PBEsol predicts that tetragonal Ba1 Ca1 Nb2 O6 [No. 123] has a density of 5.842 g/cm³, a mean distance to the nearest neighbour of 2.165 Å, a lattice constant a of 4.031 Å, a lattice constant c of 8.032 Å and a mean distance from the Nb site to its 6 nearest neighbours of 2.013 Å.

r2SCAN gives trigonal Au2 Cu1 In1 Sn1 [No. 156] a density of 11.51 g/cm³, a mean distance to the nearest neighbour of 2.724 Å, a lattice constant a of 4.537 Å, a lattice constant c of 5.589 Å and a mean distance from the Sn site to its 5 nearest neighbours of 2.780 Å.

PBE predicts that Cs2TlBiBr6 [Fm-3m] (+1.5% biaxial strain in the (001) plane) has a density of 4.246 g/cm³, a mean distance to the nearest neighbour of 3.194 Å, a shortest distance from Cs to its first shell of neighbours of 4.301 Å, a longest distance from Cs to its first shell of neighbours of 4.340 Å and a strain normal to the (001) plane of -0.397 %.

PBEsol gives tetragonal ordered Zr₀.₅Hf₀.₅S₂ [No. 123] a density of 5.623 g/cm³, a mean distance to the nearest neighbour of 2.667 Å, a lattice constant a of 4.364 Å, a lattice constant c of 6.171 Å and a mean distance from the S site to its 4 nearest neighbours of 2.672 Å.

PBE gives rhombohedral Br6 Pb1 Pt1 [No. 166] a density of 4.356 g/cm³, a mean distance to the nearest neighbour of 2.579 Å, a lattice constant a of 12.53 Å, a lattice constant c of 7.419 Å and a mean distance from the Br site to its first shell of neighbours of 2.510 Å.

LDA gives rhombohedral Pd1 Sb2 Sn1 [No. 160] a density of 6.652 g/cm³, a mean distance to the nearest neighbour of 2.628 Å, a lattice constant a of 4.207 Å, a lattice constant c of 22.90 Å and a mean distance from the Pd site to its 4 nearest neighbours of 2.569 Å.

r2SCAN gives tetragonal Ba1 O6 Pb1 Sn2 [No. 123] a density of 8.118 g/cm³, a mean distance to the nearest neighbour of 2.219 Å, a lattice constant a of 4.109 Å, a lattice constant c of 8.211 Å and a mean distance from the Sn site to its 6 nearest neighbours of 2.054 Å.

PBE gives orthorhombic Ba4 O15 Sr1 Zr5 [No. 65] a density of 5.907 g/cm³, a mean distance to the nearest neighbour of 2.276 Å, a lattice constant a of 5.965 Å, a lattice constant b of 29.80 Å, a lattice constant c of 4.216 Å and a mean distance from the Sr site to its 12 nearest neighbours of 2.958 Å.

PBE gives SnZnO2 [R3m] a density of 5.518 g/cm³, a mean distance to the nearest neighbour of 2.093 Å, a lattice constant a of 3.342 Å, a lattice constant c of 20.17 Å and a mean distance from the Sn site to its 4 nearest neighbours of 2.430 Å.

PBE+D3(BJ) gives tetragonal Cd1 Mg2 O6 Sn3 [No. 99] a density of 5.415 g/cm³, a mean distance to the nearest neighbour of 2.134 Å, a lattice constant a of 3.958 Å, a lattice constant c of 12.00 Å and a mean distance from the Mg site to its 4 nearest neighbours of 2.007 Å.

In the lab, SnSe (Pnma) shows a density of 6.179 g/cm³. rev-vdW-DF2 predicts that tetragonal tin selenide (SnSe) [No. 139] has a density of 6.029 g/cm³, a mean distance to the nearest neighbour of 3.003 Å, a lattice constant a of 4.248 Å, a lattice constant c of 6.035 Å and a mean distance from the Se site to its 4 nearest neighbours of 3.004 Å.

Experiment gives Ag (P63/mmc) a = 2.93, c = 4.79 Å (diffraction). Experiment gives Ag (Fm-3m) a density of 10.5 g/cm³ (pure). PBEsol predicts that hcp silver [No. 194] has a density of 10.76 g/cm³, a mean distance to the nearest neighbour of 2.849 Å, a lattice constant a of 2.849 Å, a lattice constant c of 4.735 Å and a mean distance from the Ag site to its 12 nearest neighbours of 2.866 Å.